DFT results

Formula & Symmetry & System & Theory & Remark & Result & measured \\
\hline
Si2Sn2SrTa & Amm2 & - & PBEsol & - & ρ 6.929 g/cm³; avg. NN distance r_NN 2.751 Å; a-axis lattice constant 7.366 Å; unit cell dimension b 3.680 Å; c-axis length 9.942 Å; average distance from the Ta site to its 7 nearest neighbors 2.903 Å & - \\
wurtzite aluminum arsenide & P63mc & - & PBE+D4 & - & elastic stiffness constant C33 151.8 GPa; elastic stiffness constant C44 31.39 GPa; Poisson's ratio (Voigt–Reuss–Hill average) 0.276; Vickers hardness predicted by an empirical model 5.870 GPa; v_L (polycrystal) 5.810 km/s; polycrystalline transverse sound velocity 3.234 km/s & AlAs (F-43m): Knoop hardness 5 GPa, longitudinal speed of sound 5.7 km/s (approximate, derived from GaAs/AlAs superlattice line frequencies with elastic model, along growth axis, Raman folded acoustic phonons); AlAs (zincblende, F-43m): Poisson's ratio 0.26 \\
Ag3Pd3Sn2 & Pmm2 & biaxial ε_∥ = +2%, (001) plane & PBE & - & longest center-to-vertex distance in the Sn coordination polyhedron 3.025 Å; out-of-plane strain ε_⊥ for the (001) orientation -2.539 % & - \\
Zr3GeO8 & I-42m & +2.4% biaxial strain in the (001) plane & LDA & - & strain energy E_s 19.31 meV/atom; mean in-plane stress (negative in compression) 11.84 GPa & - \\
AgGeY & P-62m & -2% [11-20] uniaxial strain & PBE & doubtful: the k-mesh, or the interpolation on it, may be too coarse & electronic DOS in a window of about ±0.2 eV centered on the Fermi energy 0.137 states/eV per atom & - \\
niobium dioxide & Fm-3m & - & PBEsol & - & electronic DOS in a window of about ±0.2 eV centered on the Fermi energy 1.159 states/eV per atom; mean carrier speed at the Fermi energy 1.938 10⁵ m/s; relative energy E_rel (reference: C2/m structure) 169.5 meV/atom & - \\
MnPtSb & F-43m & - & LDA & - & V/N 18.7 Å^3/atom & volume 19.96 Å³/atom (diffraction) \\
O5SbTa & I4mm & pressurized to 2 GPa & PBEsol & doubtful & direction-averaged hole mass m_h (harmonic mean) 1.444 mₑ & - \\
CdPbSSe & P3m1 & -0.5% [11-20] uniaxial strain & PBE & doubtful & effective mass of electrons 0.28 mₑ & - \\
MnNiSe2 & R3m & - & MACE-MPA-0 (machine-learned potential) & doubtful: it includes the strain energy of another functional's geometry & formation energy per atom -0.36 eV atom⁻¹ & - \\
ordered KTa0.5Nb0.5O3 & P4/mmm & biaxial ε_∥ = -1%, (001) plane & PBEsol & - & a-axis lattice constant 3.948 Å; c-axis length 8.007 Å; ρ 5.962 g/cm³; avg. NN distance r_NN 2.143 Å; shortest bond length from Nb to its first coordination sphere 1.974 Å; longest center-to-vertex distance in the Nb coordination polyhedron 1.999 Å & - \\
CdS4Sn3 & P4mm & - & LDA & doubtful & electronic DOS in a window of about ±0.2 eV centered on the Fermi energy 0.195 states/eV per atom & - \\